Computed values

1. PdY8Sr3F32 (space group Cm): r²SCAN volume per atom 13.7 Å³ per atom
2. Al4CO4 (space group Cmc21): r²SCAN volume per atom 12.4 Å³ per atom [observed: volume 12.46 Å³/atom (diffraction)]
3. Be3CaO4 (space group Ama2): r²SCAN volume per atom 9.6 Å³ per atom
4. ordered KBaZr0.5Ti0.5TaO6 (space group R-3m): r²SCAN volume per atom 13.3 Å³ per atom
5. Pa2CuAu3 (space group Pmm2): r²SCAN volume per atom 20.5 Å³ per atom
6. HfLuN2 (space group Fd-3m): r²SCAN volume per atom 12.3 Å³ per atom
7. PdRu (space group R-3m): r²SCAN volume per atom 14.2 Å³ per atom
8. Al4HfC4 (space group P-3m1): r²SCAN volume per atom 11.7 Å³ per atom
9. Pt2Hf8N7 (space group R3m): r²SCAN volume per atom 12.8 Å³ per atom
10. Zn8Cu6Ni (space group P-3m1): r²SCAN volume per atom 12.4 Å³ per atom
11. SnTe3O8 (space group Ia-3): HSE volume per atom 15.2 Å³ per atom [observed: volume 14.42 Å³/atom (diffraction)]
12. alpha-sodium disilicate: r²SCAN volume per atom 13.4 Å³ per atom [observed: Na2Si2O5 (P21/c): volume 13.64 Å³/atom (diffraction)]
13. Mn2Ga5 (space group P4/mbm): r²SCAN volume per atom 14.8 Å³ per atom [observed: volume 15.19 Å³/atom (293 K, diffraction)]
14. Ti7F27 (space group P1): r2SCAN+U+rVV10 volume per atom 15.3 Å³ per atom
15. indium borate (space group P-31c): HSE volume per atom 10.5 Å³ per atom [observed: InBO3 (R-3c): volume 10.36 Å³/atom (296 K, diffraction)]
16. YDy3Se6 (space group R-3): r²SCAN volume per atom 29.1 Å³ per atom
17. Ru4Ag4O13 (space group R-3m): r²SCAN volume per atom 12.3 Å³ per atom
18. MoHf15Mg15NaB64 (space group P6/mmm): GGA-PBEsol volume per atom 9.7 Å³ per atom
19. RhCo2W (space group Cmcm): r²SCAN volume per atom 12.5 Å³ per atom
20. InTe (space group P63/mmc): r2SCAN+rVV10 volume per atom 35.9 Å³ per atom [observed: InTe (Fm-3m): volume 29.22 Å³/atom (diffraction)]
21. Y2NaTe4 (space group R-3m): r2SCAN+rVV10 volume per atom 32.7 Å³ per atom
22. mercury selenide (space group Pa-3): r2SCAN+rVV10 volume per atom 26.0 Å³ per atom [observed: HgSe (F-43m): volume 28.07 Å³/atom (diffraction)]
23. ZnHg15Ag8GdB7Se32 (space group P2): r2SCAN+rVV10 volume per atom 23.9 Å³ per atom
24. Sn14Co32Fe13Li3P2 (space group P-4m2): r²SCAN volume per atom 12.8 Å³ per atom
25. AlTe2 (space group P63mc): r2SCAN+D4 volume per atom 28.9 Å³ per atom
26. PtRu7B16 (space group Imm2): r²SCAN volume per atom 9.1 Å³ per atom
27. Zn2CaN2 (space group P-3m1): r²SCAN volume per atom 12.2 Å³ per atom
28. Ru4Cr4La7SrO24 (space group P1): r²SCAN volume per atom 12.1 Å³ per atom
29. MoIn23Se30S6 (space group Cm): r2SCAN+rVV10 volume per atom 25.8 Å³ per atom
30. AlYB2O6 (space group C2/c): r²SCAN volume per atom 8.6 Å³ per atom
31. PrC12Br2 (space group Cmme): r2SCAN+rVV10 volume per atom 14.2 Å³ per atom
32. Zr3C2Te (space group R3m): r²SCAN volume per atom 16.4 Å³ per atom